With PET-MAD-S 1.6 (machine-learned potential), we obtain for tetragonal lead titanate (P4mm, no. 99) ((001) biaxial strain, ε = +0.5%) (remark: doubtful: it relaxed to a cell whose proportions differ from the given one's by over 8%) a cell volume per atom of 13 A^3/atom. Measurements on unstrained PbTiO3 (P4mm) find a volume of 12.62 Å³/atom (298 K, diffraction).
Calculations on Pb2Zr2N3F3 (Pmmm) with PBE yield a theoretical density of 7.493 g/cc, a ⟨dNN⟩ of 2.284 Å, a unit-cell edge length a of 4.134 Å, a b of 4.254 Å, a c of 8.768 Å and an average distance from the F site to its first coordination shell of 2.509 Å.
Calculations on Cs4ClBr3 (Cmmm) with PBE yield a CBM effective mass of 0.33 m₀.
With vdW-DF2, we obtain for W5GeSi2 (Ima2, no. 46) (remark: doubtful: it includes the strain energy of another functional's geometry) an E_form of 0.3 eV/atom.
Calculations on Si2GeSn (P3m1) (-1.5% uniaxial strain along [11-20]) with LDA yield a unit-cell edge length a of 4.037 Å, a c of 13.37 Å, a theoretical density of 4.403 g/cc, a ⟨dNN⟩ of 2.419 Å, a shortest bond length from Ge to its first coordination sphere of 2.368 Å and a distance from germanium to the furthest atom in its first coordination sphere of 2.626 Å.
With LDA, we obtain for InAlAsBi (R3m, no. 160) (same cell size and shape as InAlAsSb) (remark: without LO-TO splitting) a highest optical phonon frequency at Γ of 366 1/cm.
With r2SCAN, we obtain for ordered PbSe0.5Te0.5 (Pm, no. 6) ((010) biaxial strain, ε = -1.5%) (remark: doubtful) an E(ε) − E(0) of 3.487 meV/atom.
With LDA, we obtain for Ir3Ti3GeSi2 (P-6, no. 174) ((0001) biaxial strain, ε = +2%) a theoretical band-gap energy of 0.0 eV.
With PET-OMat-S+D3(BJ) (machine-learned potential), we obtain for PtSO (R3m, no. 160) a cell volume per atom of 17 A^3/atom.
Calculations on PbHgO3 (R32, no. 155) ((0001) biaxial strain, ε = +1%) with PBEsol yield a cell volume per atom of 15 A^3/atom.
Calculations on Lu3InO6 (Pm, no. 6) with r2SCAN yield an average distance from the Lu site to its first coordination shell of 2.245 Å.
With PBEsol, we obtain for SnCu (P6_3/mmc, no. 194) (same cell size and shape as AuSn) an average DOS within approximately ±0.2 eV of the Fermi level of 0.403 states/eV per atom, an avg. Fermi velocity vF of 10.19 10⁵ m/s, a GH of 18.75 GPa, a Young's modulus (Voigt–Reuss–Hill average) of 45.10 GPa, a second-order elastic constant C11 of 53.99 GPa and a second-order elastic constant C12 of 20.63 GPa.
With PBE, we obtain for AlIn2Sc4N7 (R3m, no. 160) (+1.5% strain along [0001], no Poisson relaxation) a ⟨dNN⟩ of 2.247 Å, a shortest bond length from Al to its first coordination sphere of 2.158 Å and a distance from aluminum to the furthest atom in its first coordination sphere of 2.178 Å.
With rev-vdW-DF2, we obtain for ordered W0.5Mo0.5SSe (P3m1, no. 156) a second-order elastic constant C33 of 52.89 GPa, a second-order elastic constant C44 of 17.58 GPa and a Poisson's ratio (Voigt–Reuss–Hill average) of 0.208.
Calculations on WMo2ReS8 (P-6m2) with PBE+D3(BJ) yield a unit-cell edge length a of 3.147 Å, a c of 24.00 Å, a theoretical density of 6.602 g/cc, a ⟨dNN⟩ of 2.400 Å, a shortest bond length from Mo to its first coordination sphere of 2.399 Å and a distance from molybdenum to the furthest atom in its first coordination sphere of 2.401 Å.
With HSE06@PBE, we obtain for wurtzite aluminum nitride (P6_3mc, no. 186) a theoretical min. direct gap of 5.539 eV. As measured, it has a band gap of 6.1 eV.